ordered Cs0.5Li0.5HO [Pm] | PBEsol | lowest optical phonon at the zone centre (negative if imaginary) -453.3 cm⁻¹
ordered Sn0.25Ge0.5Si0.25O2 [Cmm2] | LDA | lattice constant a 6.179 Å | lattice constant b 6.289 Å | lattice constant c 5.811 Å | density 6.178 g/cm³ | mean distance to the nearest neighbour 1.834 Å
Br6 Cs2 Mg1 Pb1 [Pmm2] | PBE | volume 38 Å³/atom
Au1 Ni2 Sn1 [Cmcm], -1.2% axial strain in the [100] direction | PBEsol | volume 14 Å³/atom
Ca2NH [P-3m1], +4.5% shear strain between [11-20] and [1-100] | LDA (remark: without LO-TO splitting) | top optical phonon 789 cm-1
HfTiNbN3 [P3m1] | PBEsol | density of states within about 0.4 eV of the Fermi level 0.399 states/eV per atom
NbCu [R-3m] | PET-OMat-S (machine-learned potential) | elastic constant C11 156.0 GPa | elastic constant C12 186.4 GPa | elastic constant C13 94.39 GPa | elastic constant C33 240.6 GPa | elastic constant C44 41.79 GPa
PtPdSi [P-62m], -1.5% biaxial strain in the (0001) plane | r²SCAN+SOC | volume 14 Å³/atom
Fe2 Ni9 Pd1 [Cmmm] | MACE-MPA-0 (machine-learned potential) | shear modulus (Hill average) 90.38 GPa | Young's modulus (Hill average) 236.0 GPa | Poisson's ratio (Hill average) 0.305 | longitudinal speed of sound in a polycrystal 5.994 km/s | transverse speed of sound in a polycrystal 3.172 km/s | elastic Debye temperature 467.7 K
Be2 Ge2 Pb1 [P4/nmm], +1.5% axial strain in the [100] direction | PBEsol (remark: doubtful: the k-mesh, or the interpolation on it, may be too coarse) | density of states within about 0.2 eV of the Fermi level 0.222 states/eV per atom
ordered Mg0.5Zn0.5O [R-3m], (0001) in-plane biaxial strain of -0.5% | MACE-MPA-0 (machine-learned potential) | lowest optical phonon at the zone centre (negative if imaginary) 153.4 cm⁻¹
Ge1 Pt6 Si2 [P31m], at 6 GPa | PBE | computed band gap 0.0 eV
SC16 GaAs [Pa-3] | PBEsol (remark: doubtful; without LO-TO splitting) | top optical phonon 248 cm-1; vs lab value: GaAs (F-43m): highest zone-centre phonon 267.5 cm⁻¹ (zone-centre TO phonon)
Ni2Ge [P63/mmc] | PBE | lattice constant a 4.027 Å | lattice constant c 5.097 Å | density 8.816 g/cm³ | mean distance to the nearest neighbour 2.400 Å | shortest distance from Ge to its first shell of neighbours 2.325 Å | longest distance from Ge to its first shell of neighbours 2.651 Å; vs lab value: a = 3.95, c = 5.04 Å (NiAs type, composition may deviate from nominal)
Li8 O6 W1 [R-3] | PET-OMat-S (machine-learned potential) | volume 9 Å³/atom
BaSrSnZrO6 [F-43m] | PBEsol | computed band gap 4.2 eV